{"compound": "orthorhombic Ag3Sn", "system": "(001) plane strained biaxially by +1.6%", "method": "PET-OMAD-S (machine-learned potential)", "mean atomic volume [Å3/atom]": 18, "expt.": "unstrained Ag3Sn (Pmmn): volume = 18.49 Å³/atom (diffraction)"}
{"compound": "Ti", "space_group": "Fm-3m", "method": "SevenNet-l3i5 (machine-learned potential)", "mean atomic volume [Å3/atom]": 17, "expt.": "Ti (P63/mmc): volume = 17.64 Å³/atom (diffraction)"}
{"compound": "orthorhombic HfNi4Si4Zr", "space_group": "Cmmm, no. 65", "method": "PET-OMat-S (machine-learned potential)", "mean atomic volume [Å3/atom]": 14}
{"compound": "Pt5CoSi2Ge", "space_group": "Pm", "method": "PBEsol", "mean atomic volume [Å3/atom]": 14}
{"compound": "rhombohedral scandium aluminate", "space_group": "R32, no. 155", "method": "LDA", "mean atomic volume [Å3/atom]": 10, "expt.": "ScAlO3 (Pnma): volume = 9.30 Å³/atom (diffraction)"}
{"compound": "trigonal Te3Ti2", "space_group": "P-31c, no. 163", "system": "+0.8% strain applied along the [0001] axis", "method": "PBEsol", "mean atomic volume [Å3/atom]": 24}
{"compound": "AuCuBi", "space_group": "P4/nmm", "method": "PET-OMat-S (machine-learned potential)", "remark": "doubtful: it relaxed to a cell whose proportions differ from the given one's by over 8%", "mean atomic volume [Å3/atom]": 20}
{"compound": "orthorhombic tin selenide", "space_group": "Pnma, no. 62", "system": "+1.5% strain applied along the [100] axis", "method": "rev-vdW-DF2", "mean atomic volume [Å3/atom]": 28, "expt.": "unstrained SnSe (Fm-3m): volume = 27.27 Å³/atom (diffraction)"}
{"compound": "monoclinic AgBr4Sc", "space_group": "P2/m, no. 10", "method": "LDA", "mean atomic volume [Å3/atom]": 26}
{"compound": "tetragonal AlCoCuTa", "space_group": "P4mm, no. 99", "method": "PBEsol", "mean atomic volume [Å3/atom]": 13}
{"compound": "CsCl-type thallium iodide", "method": "r2SCAN", "mean atomic volume [Å3/atom]": 38, "expt.": "volume = 36.99 Å³/atom (diffraction)"}
{"compound": "Y4PO4Cl", "space_group": "P2/m", "method": "MACE-MPA-0 (machine-learned potential)", "mean atomic volume [Å3/atom]": 17}
{"compound": "tetragonal AlCuTi2", "space_group": "P4/mmm, no. 123", "method": "EAM (force field)", "mean atomic volume [Å3/atom]": 16}
{"compound": "anatase-type tin dioxide", "method": "LDA", "mean atomic volume [Å3/atom]": 13, "expt.": "SnO2 (P42/mnm): volume = 11.97 Å³/atom (diffraction)"}
{"compound": "tetragonal Fe5Ni2Pt3", "space_group": "P4/mmm, no. 123", "system": "+0.75% strain applied along the [100] axis", "method": "PBEsol", "mean atomic volume [Å3/atom]": 13}
{"compound": "hexagonal close-packed technetium", "method": "PBEsol", "mean atomic volume [Å3/atom]": 14, "expt.": "volume = 14.30 Å³/atom (diffraction)"}
{"compound": "rock-salt vanadium monoxide", "method": "PBEsol", "remark": "not the ground state; doubtful", "mean atomic volume [Å3/atom]": 9, "expt.": "volume = 8.57 Å³/atom (diffraction)"}
{"compound": "monoclinic Ge8Mo3Ti", "space_group": "Pm, no. 6", "method": "PET-OMAD-S (machine-learned potential)", "mean atomic volume [Å3/atom]": 16}
{"compound": "monoclinic CdNb2S7Zn", "space_group": "C2, no. 5", "system": "(001) plane strained biaxially by -0.75%", "method": "PBEsol", "mean atomic volume [Å3/atom]": 23}
{"compound": "spinel zinc indate", "system": "+2.4% strain applied along the [001] axis", "method": "PET-MAD-S 1.6 (machine-learned potential)", "mean atomic volume [Å3/atom]": 13}
{"compound": "CdSc2SnO6", "space_group": "P-6m2", "system": "at 6 GPa", "method": "LDA", "mean atomic volume [Å3/atom]": 12}
{"compound": "HfTa5C6", "space_group": "P-3m1", "method": "PET-OMAD-S (machine-learned potential)", "mean atomic volume [Å3/atom]": 11}
{"compound": "trigonal yttrium oxyselenide", "space_group": "P-3m1, no. 164", "system": "-2% strain applied along the [0001] axis", "method": "PBE", "mean atomic volume [Å3/atom]": 17}
{"compound": "BiP", "space_group": "R3m", "method": "r2SCAN", "mean atomic volume [Å3/atom]": 26}